TASK predicts that barium manganese tungsten oxide (Ba3Mn2WO9) [P-3m1] has a largest single-site spin moment (m_max) of 3.935 μB.

AM05 predicts that a 2D form of MnSn2O2Cl2 has a largest single-site spin moment (m_max) of 4.535 μB.

r²SCAN gives the neutral point defect Bi_Mo (5-fold site) in copper bismuth molybdenum oxide (CuBiMo2O8) [P1] (36-atom simulation cell) a largest single-site spin moment (m_max) of 0.640 μB.

DFT-LDA predicts that a (11-20)-oriented surface of Ba2PtNi intermetallic [R3m] (t_film = 6.5 Å) (remark: doubtful: the smearing may have much effect on the result) has a largest single-site spin moment (m_max) of 0.001 μB.

HSE12s predicts that the point defect Ga_Sn (3-fold site) in Sn3O4 (tritin tetraoxide) [P21/c] (substituted fraction x = 1/12) (remark: doubtful: differences from other cells or methods may come from unequal k-meshes, smearings or other settings) has a largest single-site spin moment (m_max) of 0.089 μB.

r²SCAN gives the point defect Te_Cl in KO2Cl [Cmcm] (substituted fraction x = 1/8) (remark: doubtful: the result may have an error that comes from the set-up or the analysis) a largest single-site spin moment (m_max) of 0.161 μB.

r²SCAN gives TiTaNb2Co8 intermetallic [P-4m2] (remark: doubtful) a largest single-site spin moment (m_max) of 1.434 μB.

r2SCAN+D3(BJ) gives YVO3 [Pnma] a largest single-site spin moment (m_max) of 1.617 μB. When it is measured, the ordered moment is 1.72 μB (low-temperature perovskite phase (below 75 K), single crystal, for V, neutron diffraction magnetic refinement).

r²SCAN predicts that V substituting for Sr in Sr2SnO4 [Cmce] (8.33% V) (remark: doubtful: two programs disagree under PBEsol) has a largest single-site spin moment (m_max) of 2.193 μB.

r2SCAN+rVV10 predicts that a (001)-oriented surface of NiSiO3 (nickel metasilicate) [C2/c] (t_film = 9.7 Å) has a largest single-site spin moment (m_max) of 1.698 μB.

LDA+U gives the point defect Nb_V in SrVSi2O7 [P21/m] (substituted fraction x = 1/4) a largest single-site spin moment (m_max) of 1.041 μB.

TASK gives SrMnTeO6 [P312] a largest single-site spin moment (m_max) of 3.084 μB.

r²SCAN gives a neutral V-on-Zn antisite (6-fold site) in ZnV2O4 [R3m] (28-atom cell) (remark: doubtful: the run may have ended in a false, metastable or unconverged electronic or spin state) a largest single-site spin moment (m_max) of 1.760 μB.

AK13 predicts that tantalum niobium vanadium oxide (TaNbVO6) [Cm] has a largest single-site spin moment (m_max) of 2.755 μB.

MVS gives a (100)-oriented surface of NdOBr (neodymium oxide bromide) [P4/nmm] (t_film = 4.0 Å) a largest single-site spin moment (m_max) of 2.911 μB.

r²SCAN predicts that Mn2V2O7 (manganese(II) pyrovanadate) [P-1] has a largest single-site spin moment (m_max) of 4.161 μB. In experiments on Mn2V2O7 (alpha, triclinic, P-1), the ordered moment is 5.19 μB (single crystal, for Mn, 4 K, single-crystal neutron diffraction refinement).